crystal & space group & case & functional & remark & result & experiment \\
\hline
Zr3GeO8 & Cmmm & - & MACE-MPA-0+D3(BJ) (machine-learned potential) & - & ΔHf -3.06 eV per atom & - \\
TiZrHf2O8 & Cm, no. 8 & (010) in-plane biaxial strain of -3% & PBEsol & - & conduction-band effective mass 0.85 m₀ & - \\
MoRuSe2Te2 & P2/m & - & PBE & - & ΔHf -0.23 eV per atom & - \\
Ge2HfSiN4O2 & P1, no. 1 & uniaxial strain ε = +1% along [010] & PBEsol & - & conduction-band effective mass 0.44 m₀ & - \\
14H-SiC & - & - & PBE & - & atomic volume 10.5 Å3/atom & volume 10.35 Å³/atom (diffraction) \\
WMoO6 & I4/mmm & - & PBEsol & doubtful: the gap is so narrow that the bands may be inverted & harmonic mean of the directional hole effective masses 1.800 m₀ & - \\
SnGeSi2O8 & P2/m, no. 10 & biaxially strained by +1.5% in the (001) plane, cell otherwise fixed & LDA & - & conduction-band effective mass 0.29 m₀ & - \\
MnSi2 & I4/mcm & - & r2SCAN & - & atomic volume 12.3 Å3/atom & - \\
WMo2S4Se2 & Cm & -0.75% uniaxial strain along [010] & PBE+D3(BJ) & - & atomic volume 18.0 Å3/atom & - \\
Lu2Sc6CN & Fm-3m, no. 225 & - & PBE & - & atomic volume 20.2 Å3/atom & - \\
Nb2TaZrN4 & P-6m2, no. 187 & uniaxial strain ε = +3% along [0001] & r2SCAN & - & a 2.992 angstrom; unit cell dimension c 11.52 angstrom; calculated density 9.560 g/cm3; average nearest-neighbor distance 2.225 angstrom; smallest first-neighbour distance of tantalum 2.235 angstrom; maximum first-shell Ta–neighbour separation r_max 2.235 angstrom & - \\
WNbSSe3 & P3m1, no. 156 & (0001) in-plane biaxial strain of -2% & PBE+D3(BJ) & - & a 3.246 angstrom; unit cell dimension c 12.61 angstrom; calculated density 7.876 g/cm3; average nearest-neighbor distance 2.510 angstrom; smallest first-neighbour distance of niobium 2.562 angstrom; maximum first-shell Nb–neighbour separation r_max 2.565 angstrom & - \\
TaVO4 & Pmmm & - & r2SCAN & - & magnetic moment per atom 0.31 μB per atom & - \\
MoWTe4 & C2/m & - & rVV10 & - & a 29.17 angstrom; lattice parameter b 3.599 angstrom; unit cell dimension c 6.233 angstrom; calculated density 8.210 g/cm3; average nearest-neighbor distance 2.765 angstrom; interaxial angle β in the conventional cell 102.3 deg & - \\
Cs3RbBrICl2 & P4/mmm, no. 123 & - & PBEsol & - & calculated density 3.490 g/cm3; average nearest-neighbor distance 3.523 angstrom; a 7.172 angstrom; unit cell dimension c 7.047 angstrom; mean Rb-site bond distance (CN = 6) 3.565 angstrom & - \\
Sn3CuAu2 & P63/mcm, no. 193 & - & PET-MAD-S 1.6 (machine-learned potential) & - & B0 82 GPa & - \\